formula  symmetry  system  functional  remark  result  experiment
Li₂VO₂N  C2/m, #12  -  r2SCAN+rVV10  -  mean atomic volume 10.7 Å3/atom  -
NaLaMgH6  P3  -  r2SCAN+rVV10  -  formation energy from the elements -0.47 eV/atom  -
In5Se5Br3  P3m1  -  DFT-HSE06  -  calculated bandgap energy 1.93 eV  -
Pr3Ga5O12  Pm  -  DFT-r2SCAN  4f moments left out  magnetic moment 0.00 μ_B/atom  -
Ba2Sb2HCl  Pm  -  r2SCAN+rVV10  -  mean atomic volume 29.9 Å3/atom  -
gersdorffite (nickel sulfarsenide)  P2₁3, #198  -  DFT-r2SCAN  -  mean atomic volume 15.2 Å3/atom  volume = 15.28 Å³/atom (diffraction)
NaSnP  R3m, #160  -  DFT-r2SCAN  -  m*_DOS,e 0.979 m_e; effective electron mass mn* in the direction of lowest mass 0.262 m_e; heaviest principal electron mass 0.398 m_e; energy separation to the next conduction band at the CBM 2.10 eV; DOS effective mass md* for holes 3.624 m_e; smallest principal effective mass of holes 0.19 m_e  -
vacancy-ordered double perovskite cesium hexabromopalladate  -  -  HSE06+D3  -  mean atomic volume 32.1 Å3/atom  -
SrIn₂P₂  P6₃/mmc, #194  -  r2SCAN+rVV10  -  mean atomic volume 26.1 Å3/atom  volume = 25.86 Å³/atom (90 K, diffraction)
PaGa₃  I4/mmm, #139  -  DFT-r2SCAN  -  formation energy from the elements -0.20 eV/atom  -
BaNF  C2/m, #12  element: N  r2SCAN, initial state alone  -  average N 1s binding energy in the initial-state approximation 398.41 eV; range of initial-state N 1s binding energies across sites 0.00 eV  -
Hg(IO3)2  P21  -  HSE06+D3  -  calculated bandgap energy 4.30 eV  -
kesterite CZTSe  -  -  DFT-HSE06  -  calculated bandgap energy 0.78 eV  band gap = 0.95 eV (tetragonal (kesterite or stannite), 300 K, spectroscopic ellipsometry)
LiGeSbTe₃  Cc, #9  -  DFT-HSE06  -  calculated lowest direct bandgap 0.74 eV  -
cadmium metagermanate ilmenite  -  carriers: electrons  full matrix elements in PBEsol, on HSE06's bands  -  electron mobility calculated with full electron–phonon matrix elements 310 cm²/(V s)  -
AcAl₂H  P3m1, #156  -  DFT-r2SCAN  -  mean atomic volume 20.8 Å3/atom  -